Simulation summary

Hf3SSe5 [P3m1], at 2 GPa
functional: r2SCAN+D3(BJ)
calculated smallest valence-to-conduction band gap at the same k-point: 1.503 eV

TaNb2N5 [Cmc21]
functional: DFT-LDA
calculated smallest valence-to-conduction band gap at the same k-point: 0.924 eV

strontium hafnate [Cmcm], using the SrPtO3 cell parameters
functional: evGW@r2SCAN
calculated smallest valence-to-conduction band gap at the same k-point: 5.420 eV
observed: SrHfO3 (Pnma): band gap 6.1 eV (film, spectroscopic ellipsometry)

PbCO2Cl [C2/m], (010) plane strained biaxially by +2%
functional: HSE06 hybrid DFT
calculated smallest valence-to-conduction band gap at the same k-point: 4.418 eV

alpha-TeO2 [P41212], +1.2% uniaxial strain along [100]
functional: HSE12s+SOC
calculated smallest valence-to-conduction band gap at the same k-point: 4.227 eV
observed: unstrained TeO2 (alpha-TeO2 (paratellurite), P41212): smallest direct gap 3.79 eV (powder, diffuse reflectance spectroscopy)

sodium zinc arsenate [I-4], +2% strain along the [100] axis, no transverse cell relaxation
functional: r2SCAN meta-GGA
calculated smallest valence-to-conduction band gap at the same k-point: 3.890 eV

Sr2Ga2Al2TeS7 [Cm]
functional: DFT (PBEsol)
calculated smallest valence-to-conduction band gap at the same k-point: 2.634 eV

Ca3SiO [Imma], -2.4% [010] uniaxial strain
functional: ωB97X
calculated smallest valence-to-conduction band gap at the same k-point: 3.861 eV
observed: unstrained Ca3SiO (Imma): band gap 0.87 eV (powder, diffuse reflectance)

CsLaHgBr6 [P312], at 1 GPa
functional: HSE06 hybrid DFT
calculated smallest valence-to-conduction band gap at the same k-point: 3.203 eV

SrMg2N2 [P-3m1]
functional: HSE06 hybrid DFT
calculated smallest valence-to-conduction band gap at the same k-point: 2.878 eV

Zn2GaPN4 [I-4], (001) plane strained biaxially by +1%
functional: DFT-LDA
calculated smallest valence-to-conduction band gap at the same k-point: 3.144 eV

γ-indium monoselenide [R3m], shear strain of +4.5% between the [1-100] and [0001] directions
functional: HSE06+D3
calculated smallest valence-to-conduction band gap at the same k-point: 1.192 eV
energy relative to the unstrained structure: 1.228 meV atom⁻¹
shearing stress: 0.311 GPa
observed: unstrained InSe (rhombohedral, R3m): smallest direct gap 1.35 eV

Hg3TeS2 [C2]
functional: DD-r2SCANH
calculated smallest valence-to-conduction band gap at the same k-point: 2.196 eV

MgZnS2 [Pmc21]
functional: HSE06 hybrid DFT
calculated smallest valence-to-conduction band gap at the same k-point: 3.913 eV

rocksalt lead(II) sulfide, -0.5% [110] uniaxial strain
functional: r2SCAN+SOC
calculated smallest valence-to-conduction band gap at the same k-point: 0.285 eV
observed: unstrained PbS (rocksalt, Fm-3m): smallest direct gap 0.41 eV (300 K)

PbSi3O8 [P2/m]
functional: HISS
calculated smallest valence-to-conduction band gap at the same k-point: 3.872 eV

ScIn2AlN4 [Cmmm]
functional: r2SCAN meta-GGA
calculated smallest valence-to-conduction band gap at the same k-point: 1.538 eV

beta-tellurium trioxide, at 4 GPa
functional: TASK
calculated smallest valence-to-conduction band gap at the same k-point: 2.635 eV

KCuCl2 [R-3m], +2% biaxial strain in (0001), no Poisson relaxation
functional: B1WC
calculated smallest valence-to-conduction band gap at the same k-point: 4.920 eV

silver diphosphide [P21/c]
functional: DFT (PBEsol)
calculated smallest valence-to-conduction band gap at the same k-point: 0.626 eV

InAl6N7 [R3m], +1% uniaxial strain along [0001]
functional: DFT (PBEsol)
calculated smallest valence-to-conduction band gap at the same k-point: 1.264 eV

Pb3SnO6 [R-3], +2% strain along the [11-20] axis, no transverse cell relaxation
functional: RS-DDH
calculated smallest valence-to-conduction band gap at the same k-point: 2.362 eV

Cd4S3Te [P-4m2]
functional: B1WC
calculated smallest valence-to-conduction band gap at the same k-point: 1.403 eV

HfZrGe2O8 [I-4m2], (100) plane strained biaxially by -0.8%
functional: DFT (PBEsol)
calculated smallest valence-to-conduction band gap at the same k-point: 4.352 eV